Calculated properties

When AuCuSn2 (P-31m, trigonal) is calculated with GGA-PBEsol, the volume is 20 A^3/atom. When CuHfTiBi3 (Pmm2, orthorhombic) is calculated with LDA, the volume is 22 A^3/atom. When ordered AlP0.5As0.5 (R3m, rhombohedral) (uniaxial [0001] strain of +1%) is calculated with GFN1-xTB (tight binding), the volume is 22 A^3/atom. When W4MoCAs4 (P3m1, trigonal) (biaxial ε_∥ = -0.75%, (11-20) plane) is calculated with r²SCAN, the volume is 15 A^3/atom. We ran GFN1-xTB (tight binding) on cubic boron monoarsenide (F-43m, cubic) and found that its volume is 13 A^3/atom. When BAs (F-43m) is measured, the volume is 13.63 Å³/atom (diffraction). We ran EAM (force field) on Au3Pd2Cu2Al2 (P3m1, trigonal) and found that its volume is 16 A^3/atom. We ran PET-OMAD-S (machine-learned potential) on Lu2Ru2GeSi (Pmn21, orthorhombic) and found that its volume is 17 A^3/atom. When TiTaNbRu3 (Amm2, orthorhombic) is calculated with PET-OMAD-S (machine-learned potential), the volume is 15 A^3/atom.